Calculated properties

## chalcopyrite AgAlSe2
r2SCAN+rVV10 results
B_0: 62 GPa

## Li2UON2 (space group P4/mmm)
r²SCAN results
mass density: 6.17 g/cm3
decomposition energy ΔE_d (compound minus competing phases): 221 meV per atom
cohesive energy: 5.06 eV per atom

## altaite (PbTe), nonmagnetic calculation
r2SCAN+rVV10 results
B_0: 45 GPa
expt.: PbTe (Fm-3m): bulk modulus = 39.8 GPa

## MgZn2-type ScTc2
r²SCAN results
cell volume per atom: 17 Å3/atom